First-principles data

Calculations on Au5Cu3 intermetallic (space group I4mm, No. 107) (at p = 2 GPa) with DFT-r2SCAN yield a lattice constant a of 3.995 Å, a lattice constant c of 15.21 Å, a density of 16.08 g/cm³, a mean distance to the nearest neighbour of 2.664 Å, a shortest distance from Cu to its first shell of neighbours of 2.583 Å and a longest distance from Cu to its first shell of neighbours of 2.825 Å.
Calculations on TaSe2 (space group R-3m) (+0.8% uniaxial strain along [1-100]) with HSE06+D3(BJ) yield a density of states within about 0.2 eV of the Fermi level of 0.433 states/eV per atom and a mean Fermi velocity of 6.176 10⁵ m/s.
Calculations on BeAg2SnSe4 (beryllium silver tin selenide) (space group I-42m, No. 121) ((001) in-plane biaxial strain of +2%) with PET-MAD-S 1.6 (machine-learned potential) yield an energy relative to the unstrained cell of 3.934 meV/atom and a mean in-plane stress, positive in tension of 1.234 GPa.
With MACE-MPA-0 (machine-learned potential), we obtain for ZrTiSi (zirconium titanium silicide) (space group Pnma, No. 62) a lowest optical phonon at the zone centre (negative if imaginary) of 104.5 cm⁻¹.
Calculations on Hg2Mg2S3Te (space group Pmmm, No. 47) with DFT-r2SCAN yield a lattice constant a of 3.876 Å, a lattice constant b of 5.780 Å, a lattice constant c of 7.792 Å, a density of 6.406 g/cm³ and a mean distance to the nearest neighbour of 2.711 Å.
With DFT-PBEsol, we obtain for NbCoNiAl (space group F-43m) (-0.5% biaxial strain in the (001) plane) a calculated band gap of 0.00 eV.
Calculations on trigonal barium silicide with rSCAN yield a calculated band gap of 0.00 eV. Experiment gives BaSi2 (phase not stated) a band gap of 1.3 eV (indirect, approximate).
Calculations on GeH6Hg (space group Fm-3m, No. 225) with DFT (LDA) yield a volume of 11.7 Å³ per atom.
With MACE-MPA-0 (machine-learned potential), we obtain for MgHf5 intermetallic (space group P-62m, No. 189) a shear modulus (Hill average) of 50.49 GPa, a Young's modulus (Hill average) of 130.5 GPa, an elastic constant C11 of 164.7 GPa, an elastic constant C12 of 73.87 GPa, an elastic constant C13 of 68.18 GPa and an elastic constant C33 of 194.0 GPa.
With PET-MAD-S 1.6 (machine-learned potential), we obtain for Y2Cu2In intermetallic (space group P4/mbm, No. 127) ([110] axis strained uniaxially by +0.8%) a volume of 21.4 Å³ per atom.
With GFN1-xTB (tight binding), we obtain for Ti2Se3 (titanium selenide) (space group R-3m, No. 166) (+2% strain along the [11-20] axis, no transverse cell relaxation) a density of states within about 0.2 eV of the Fermi level of 4.774 states/eV per atom, an energy relative to the unstrained cell of 2.684 meV/atom and a uniaxial stress, positive in tension of 1.964 GPa.
Calculations on CdTiO3 (space group Pmc21) with DFT (LDA) (remark: doubtful: it includes the strain energy of another functional's geometry) yield a formation energy of -2.54 eV per atom. In experiments on CdTiO3 (R-3), the formation enthalpy is -1231 kJ/mol (298 K, Barin's thermochemical tables).